ordered W₀.₇₅Mo₀.₂₅Se₂ (Imm2, No. 44) / GFN1-xTB (tight binding) / direction-averaged hole mass mh (harmonic mean): 1.248 m₀
CdPb₃O₄, two-dimensional crystal / RPBE (remark: doubtful) / EA: 2.18 eV
Hf₄TiCN₄ (R3m, No. 160), ε_biax = -4.5% in the (101̄0) plane, all other strains zero / DFT (PBE) / average nearest-neighbor distance ⟨dNN⟩: 2.157 Å / shortest Hf–X distance (X in the first shell): 2.150 Å / first-shell Hf bond distance (max.): 2.280 Å
FeCoB₂ (Pmn2₁, No. 31), ε_biax = +1.5% in the (010) plane, all other strains zero / MACE-MPA-0 (machine-learned potential) / strain energy Es: 6.517 meV per atom / mean in-plane stress σ∥ (positive = tensile): 8.715 GPa
TaMoO₄ (Cmmm, No. 65) / DFT (PBE) (remark: doubtful) / N(E) within ~0.2 eV of EF: 0.924 states/eV per atom / largest atomic spin magnetic moment: 0.000 Bohr magnetons / degree of spin polarisation around EF: 64.97 %
Hf2PtS5Se, sheet, +2% uniaxial strain in its plane, at right angles to a shortest lattice vector / HSE06@PBE (remark: doubtful) / VBM depth below vacuum: 6.47 eV
Pb3ZrTi2O9 (Pm) / WC (remark: doubtful: it includes the strain energy of another functional's geometry) / E_f: -2.41 eV/atom
Ga₅AlN₆ (R3, No. 146) / r2SCAN meta-GGA / direction-averaged hole mass mh (harmonic mean): 0.498 m₀ / polycrystalline shear modulus in the Voigt-Reuss-Hill approximation: 116.9 GPa / Hill Young's modulus EH: 293.5 GPa / elastic stiffness c11: 369.7 GPa / elastic stiffness c12: 133.7 GPa
NiZnSn₂ (P3̄m1, No. 164), -1% (112̄0) biaxial strain / DFT (PBEsol) / a-axis lattice constant: 4.143 Å / lattice constant c: 4.928 Å / theoretical density: 8.117 g/cm^3 / average nearest-neighbor distance ⟨dNN⟩: 2.537 Å / shortest Zn–X distance (X in the first shell): 2.464 Å / first-shell Zn bond distance (max.): 2.799 Å
In₃Sn₂ (Fmmm, No. 69), +1.6% (001) biaxial strain / SevenNet-0 (machine-learned potential) (remark: doubtful: it relaxed to a cell whose proportions differ from the given one's by over 8%) / strain energy Es: 0.659 meV per atom / mean in-plane stress σ∥ (positive = tensile): 0.225 GPa
L12 YTl₃ / DFT-LDA / mean carrier speed at the Fermi energy: 7.474 10⁵ m/s / polycrystalline shear modulus in the Voigt-Reuss-Hill approximation: 22.03 GPa / Hill Young's modulus EH: 59.35 GPa / elastic stiffness c11: 87.20 GPa / elastic stiffness c12: 53.29 GPa / elastic stiffness c44: 26.25 GPa
ordered Cd₀.₅Zn₀.₅O (P3m1, No. 156), -2% uniaxial deformation along [0001] / DFT (PBEsol) / a-axis lattice constant: 3.402 Å / lattice constant c: 5.518 Å / theoretical density: 6.299 g/cm^3 / average nearest-neighbor distance ⟨dNN⟩: 2.013 Å / shortest Zn–X distance (X in the first shell): 1.934 Å / first-shell Zn bond distance (max.): 2.032 Å
Pb₂MgMoO₆ (I4/m, No. 87), -1% (001) biaxial strain / PET-OMat-S (machine-learned potential) / strain energy Es: 1.412 meV per atom / mean in-plane stress σ∥ (positive = tensile): -1.764 GPa
wurtzite zinc oxide (P6₃mc, No. 186), -1.2% uniaxial deformation along [0001] / r2SCAN meta-GGA / cell volume per atom: 11.8 A^3/atom; vs observed: unstrained ZnO (P63mc): volume = 11.90 Å³/atom (293 K, diffraction)
TiCo₂PtSi₄ (Pm, No. 6) / DFT (PBE) / N(E) within ~0.2 eV of EF: 0.583 states/eV per atom
LaScAl2O6 (Imm2) / SevenNet-l3i5 (machine-learned potential) / cell volume per atom: 10.5 A^3/atom
ordered Hf₀.₅Zr₀.₅S₂, two-dimensional crystal, constrained to the HfTiS₄ lattice / DFT (PBE) / average nearest-neighbor distance ⟨dNN⟩: 2.532 Å / distance between the outermost atomic planes: 3.011 Å / avg. NN distance at the Zr site (6 neighbors): 2.546 Å
MgSc₂SiO₆ (P6̄m2, No. 187) / DFT (PBE) / lowest optical phonon frequency at Γ (imaginary shown as negative): -36.36 cm^-1 / average ε∞: 4.308 / zero-frequency electronic refractive index (directional average): 2.076 / optical anisotropy Δn (ne − no): -0.007
ordered W₀.₇₅Mo₀.₂₅S₂ (P6̄m2, No. 187) / GFN1-xTB (tight binding) / cell volume per atom: 17.1 A^3/atom
SrBaHf₂O₆ (Fm3̄m, No. 225) / SCAN / calculated band gap: 4.21 eV
Na₂CaOF₂ (P4/mmm, No. 123), -1% (001) biaxial strain / DFT (PBEsol) / strain component in the direction normal to (001): 0.349 %
Nb3WO8 (P2/m) / r2SCAN meta-GGA / E_f: -2.59 eV/atom
LaPb₂NbO₆ (Amm2, No. 38) / HSE06@PBE / calculated band gap: 3.95 eV
zinc-blende ZrC (F-43m) / PET-OMAD-S (machine-learned potential) / bulk modulus B0: 149 GPa; vs observed: ZrC (cubic, Fm-3m): bulk modulus = 223 GPa (polycrystal, 293 K)
Ca₂In (Pnma, No. 62), -2% (001) biaxial strain / PET-OMAD-S (machine-learned potential) / cell volume per atom: 29.8 A^3/atom; vs observed: unstrained Ca2In (Pnma): volume = 32.53 Å³/atom (diffraction)
VNbO₄ (Cmmm, No. 65), +3% (001) biaxial strain / r2SCAN meta-GGA / N(E) within ~0.2 eV of EF: 0.321 states/eV per atom / degree of spin polarisation around EF: 93.19 % / largest atomic spin magnetic moment: 1.787 Bohr magnetons / strain energy Es: 24.86 meV per atom / mean in-plane stress σ∥ (positive = tensile): 10.85 GPa
PbFCl (P6₃/mmc, No. 194), -0.5% uniaxial deformation along [0001] / DFT (PBEsol) (remark: doubtful) / average electron effective mass: 0.59 m₀
trigonal antimony triiodide, +2% (0001) biaxial strain / DFT-LDA / calculated band gap: 1.87 eV; vs observed: unstrained SbI3 (R-3): band gap = 2.3 eV
PbGeO₄ (Cmmm, No. 65) / SevenNet-0+D3(BJ) (machine-learned potential) (remark: doubtful: the cell is unstable against strain in DFT) / polycrystalline shear modulus in the Voigt-Reuss-Hill approximation: 62.13 GPa / Hill Young's modulus EH: 165.5 GPa / isotropic Poisson ratio (VRH): 0.332 / longitudinal wave velocity of the polycrystalline aggregate: 5.546 km/s / vt (polycrystal): 2.782 km/s / θD from the mean sound velocity: 407.4 K
ordered MgS₀.₅Se₀.₅ (Ima2, No. 46) / PET-OMAD-S+D3(BJ) (machine-learned potential) / ΔE vs. P4̄m2 order: 1.015 meV per atom
gamma′-Fe₄C, NM calculation / WC / calculated band gap: 0.00 eV
BaZrNi₈Sn₂ (Cmmm, No. 65), -0.75% uniaxial deformation along [100] / DFT (PBE) / N(E) within ~0.4 eV of EF: 0.944 states/eV per atom / strain energy Es: 0.400 meV per atom / uniaxial stress (tension positive): -0.882 GPa